| crystal | symmetry | system | functional | remark | result | measured |
|---|---|---|---|---|---|---|
| ScAuGe | P63mc | +2% biaxial strain in the (11-20) plane | r2SCAN | doubtful: the average over energy may be far from the value at the Fermi level itself, and can even change the other way | density of states within about 0.2 eV of the Fermi energy 0.344 states/eV per atom | - |
| hexagonal WN | P6_3/mmc, no. 194 | - | PBEsol | - | density of states within about 0.2 eV of the Fermi energy 0.328 states/eV per atom | - |
| tetragonal Hf2HF | P-4m2, no. 115 | at 6 GPa | r2SCAN | - | density of states within about 0.2 eV of the Fermi energy 0.452 states/eV per atom; average v_F 3.696 10⁵ m/s | - |
| orthorhombic NiAuSn8 | C222, no. 21 | -2% biaxial strain in the (001) plane | r2SCAN | doubtful | density of states within about 0.2 eV of the Fermi energy 0.357 states/eV per atom; energy relative to the unstrained structure 9.318 meV per atom | - |
| hexagonal CrNiAs | P-62m, no. 189 | +4.5% shear strain between [11-20] and [1-100] | PBEsol | - | density of states within about 0.2 eV of the Fermi energy 0.546 states/eV per atom; near-E_F spin polarization 45.27 %; largest local spin magnetic moment μ_spin 2.776 μB; energy relative to the unstrained structure 4.770 meV per atom; shear stress σ_s 2.769 GPa | unstrained CrNiAs (P-62m): ordered moment 1.25 μB (powder, for Cr, neutron diffraction) |
| MnAg2Sn | Fm-3m | - | revPBE+SOC | - | density of states within about 0.2 eV of the Fermi energy 0.338 states/eV per atom; average v_F 6.837 10⁵ m/s; largest local spin magnetic moment μ_spin 3.981 μB | - |
| hexagonal NbPI | P-6m2, no. 187 | +1.5% biaxial strain in the (0001) plane, other dimensions held | r²SCAN+rVV10 | - | density of states within about 0.2 eV of the Fermi energy 1.021 states/eV per atom | - |
| tetragonal Cu4SbAs | P4mm, no. 99 | +2% uniaxial strain along [100], other dimensions held | AM05 | - | density of states within about 0.2 eV of the Fermi energy 0.314 states/eV per atom | - |
| PdNiAl4 | P4/mmm | - | PBE | - | density of states within about 0.2 eV of the Fermi energy 0.458 states/eV per atom | - |
| ZrSnSe4 | - | sheet | r2SCAN | - | density of states within about 0.2 eV of the Fermi energy 0.159 states/eV per atom | - |
| tetragonal Si2GeC | P-4m2, no. 115 | -1.6% uniaxial strain along [110] | rSCAN | - | density of states within about 0.2 eV of the Fermi energy 0.197 states/eV per atom; average v_F 5.214 10⁵ m/s | - |
| TaS2 | - | two-dimensional (2D) nanosheet, +1% biaxial strain in its plane | PBE | - | density of states within about 0.2 eV of the Fermi energy 0.540 states/eV per atom; energy relative to the unstrained structure 2.238 meV per atom; mean normal membrane stress (tension positive) 1.114 N/m | - |
| tetragonal SrCaTa2O6 | P4/mmm, no. 123 | - | SCAN | - | density of states within about 0.2 eV of the Fermi energy 0.243 states/eV per atom | - |
| orthorhombic PtSi | Pnma, no. 62 | +2% uniaxial strain along [100] | PBE | - | density of states within about 0.2 eV of the Fermi energy 0.240 states/eV per atom | - |
| Hf2CoNi2Si4 | Imm2 | - | revPBE | - | density of states within about 0.2 eV of the Fermi energy 0.669 states/eV per atom | - |
| hexagonal FeNbS4 | P-6m2, no. 187 | - | PBE+D3(BJ) | - | density of states within about 0.2 eV of the Fermi energy 0.671 states/eV per atom; near-E_F spin polarization -15.53 %; largest local spin magnetic moment μ_spin 1.501 μB | - |